DFT results

Ag6GeMoS8 (space group Pm) by r2SCAN+rVV10 (remark: doubtful: it includes the strain energy of another functional's geometry) -> formation energy from the elements -0.36 eV/atom
Pb2HfTiO6 (space group Pmm2), -1.2% isotropic strain within the (100) plane by DFT-PBE -> maximum first-shell bond length around oxygen 2.087 Å
LiAgTe (space group P4/nmm) by DFT-PBEsol -> volumetric mass density 6.662 g/cm3, mean nearest-neighbour distance 2.832 Å, unit cell dimension a 4.208 Å, c 6.824 Å, mean Te-site bond distance (CN = 9) 2.893 Å
TiOF (space group R-3m), +0.5% isotropic strain within the (0001) plane by SCAN -> density of states N(E) averaged over approximately EF ± 0.2 eV 0.620 states/eV per atom, spin polarization P close to the Fermi level 100 %, maximum local spin moment 0.955 Bohr magnetons
Ru3Co (space group P-6m2), -1% biaxial strain in the (0001) plane by PET-OMat-S (machine-learned potential) -> ΔE vs. the undeformed cell 4.673 meV atom⁻¹, half-trace of the in-plane stress tensor (compression negative) -5.911 GPa
SnSiO4 (space group Cc), [010]–[001] shear strain: +5.4% by DFT-PBE -> mean nearest-neighbour distance 1.685 Å, shortest Si–neighbor distance in the first coordination shell 1.618 Å, maximum first-shell bond length around silicon 1.650 Å
Ca2TiSnO6 (space group P4mm) by DFT-HSE06 -> calculated bandgap 3.63 eV
MgFeF4 (space group Cmmm) by PBE+U (remark: without LO-TO splitting) -> maximum zone-center phonon frequency (no LO-TO splitting) 487 cm⁻¹
zinc-blende SiGe (space group F-43m), [110]–[001] shear strain: +1.8% by DFT-PBE (remark: doubtful) -> static relative permittivity 15.8
Na2H8AsPO10 (space group Pm), under an applied pressure of 9 GPa by LAK (remark: doubtful: the cell isn't fully relaxed) -> me* 0.62 m₀
cubic perovskite BaTiO3 by GW (G0W0@LDA) -> calculated direct band gap 3.272 eV; vs expt.: band gap 3.41 eV (thermal gap from high-temperature equilibrium conductivity (above 600 C), conductivity minimum vs PO2)
In3P2As (space group P3m1), +0.75% biaxial strain in the (0001) plane by GFN1-xTB (tight binding) -> volume 27.3 Å^3/atom
HgZnSTe (space group P3m1) by DFT (LDA) -> volume 25.4 Å^3/atom
Cu2MnGaTe4 (space group I-4), +1.6% isotropic strain within the (001) plane by PET-OMat-S (machine-learned potential) -> ΔE vs. the undeformed cell 1.898 meV atom⁻¹, half-trace of the in-plane stress tensor (compression negative) 0.682 GPa
Ga2PAs (space group Ima2) by r2SCAN+D3(BJ) (remark: doubtful: it includes the strain energy of another functional's geometry) -> ΔE relative to the P-4m2 configuration 0.743 meV atom⁻¹
reidite (ZrSiO4) (space group I41/a) by DFT-PBEsol -> calculated bandgap 4.24 eV; vs expt.: ZrSiO4 (I41/amd): band gap 7.1 eV (estimate from synchrotron-excited luminescence spectra)